- Ag (space group Fm-3m): r²SCAN average volume per atom 17.3 Å³ per atom [lab value: volume 17.05 Å³/atom (293 K, diffraction)]